First-principles data

hybrid DFT (HSE06) gives Sc3Hf2ZrP6 in No. 12 a ΔHf of -1.6 eV/atom.
r2SCAN+D3(BJ)-ATM gives Fr2AgBiCl6 in Fm-3m a ΔHf of -1.6 eV/atom.
PET-MAD-S 1.6 (machine-learned potential) predicts that In2Ga3BP6 in No. 25 has a ΔHf of -0.3 eV/atom.
DFT (PBEsol) predicts that TlAlF4 in P4/mmm has a ΔHf of -2.9 eV/atom.
MS-PBEl predicts that Ti2Ru3Al in P4/mmm has a ΔHf of -0.8 eV/atom.
r2SCAN+SOC gives Sc2SiS in No. 166 a ΔHf of -1.4 eV/atom.
hybrid DFT (HSE06) gives Zr4C3O in No. 65 a ΔHf of -1.5 eV/atom.
rev-vdW-DF2 gives Ba2AgCu in No. 123 (remark: doubtful: it includes the strain energy of another functional's geometry) a ΔHf of -0.1 eV/atom.
hybrid DFT (HSE06) gives SrMgZnAl2 in No. 119 (remark: doubtful: it includes the strain energy of another functional's geometry) a ΔHf of -0.2 eV/atom.
DFT-LDA gives Ca4Sn2SeS7 in No. 6 a ΔHf of -1.5 eV/atom.
WC predicts that SrO3 in No. 41 has a ΔHf of -1.6 eV/atom.
DFT (PBEsol) gives BaSrSc4In2Ga2 in No. 38 a ΔHf of -0.3 eV/atom.
rVV10 gives MgCu4In in No. 216 a ΔHf of -0.1 eV/atom.
rVV10 gives Ta2NbS6 in No. 8 a ΔHf of -1.2 eV/atom.
DFT-LDA gives LiZrRhSi in No. 216 a ΔHf of -0.8 eV/atom.
hybrid DFT (HSE06) predicts that Y2ZnAl3 in No. 194 has a ΔHf of -0.5 eV/atom.
DFT (r2SCAN) predicts that SrCuPdGa2 in No. 119 has a ΔHf of -0.5 eV/atom.
MACE-MPA-0 (machine-learned potential) predicts that AuBiO4 in No. 82 (remark: doubtful: it relaxed to a cell whose proportions differ from the given one's by over 8%) has a ΔHf of -0.5 eV/atom.
DFT-LDA predicts that CdSiF6 in No. 225 has a ΔHf of -3.0 eV/atom.
DFT (PBEsol) gives CsTaO3 in No. 65 a ΔHf of -2.5 eV/atom.
SevenNet-0 (machine-learned potential) gives TiIn in No. 51 a ΔHf of -0.1 eV/atom.
DFT (r2SCAN) predicts that Pt3SSe5 in No. 146 (remark: doubtful: it includes the strain energy of another functional's geometry) has a ΔHf of -0.4 eV/atom.
DFT (r2SCAN) predicts that Cu4Al3 in Immm has a ΔHf of -0.2 eV/atom.
BLYP gives MoNi3 in Pm-3n (remark: doubtful: it includes the strain energy of another functional's geometry) a ΔHf of 0.0 eV/atom.
r2SCAN+D3(BJ) gives RbICl2 in No. 194 a ΔHf of -1.4 eV/atom. As measured, RbICl2 (Pnma) has a formation enthalpy of -491.3 kJ/mol (powder, reaction calorimetry with aqueous silver nitrate).
r2SCAN+D3(BJ) predicts that HfZrS3Te in No. 8 has a ΔHf of -1.7 eV/atom.
SCAN+rVV10 gives VRu2Zn in No. 123 a ΔHf of -0.3 eV/atom.
rVV10 gives Ca2Fe3CoSi4 in No. 21 a ΔHf of -0.5 eV/atom.
PET-OMat-S (machine-learned potential) predicts that Ca4CuZn in No. 123 has a ΔHf of -0.1 eV/atom.
DFT (PBEsol) predicts that CsRbKAt3 in No. 12 has a ΔHf of -1.5 eV/atom.
DFT (r2SCAN) predicts that LaIrGaN in No. 129 has a ΔHf of -1.0 eV/atom.
DFT (r2SCAN) predicts that Sc6CoO12 in R-3 has a ΔHf of -3.1 eV/atom.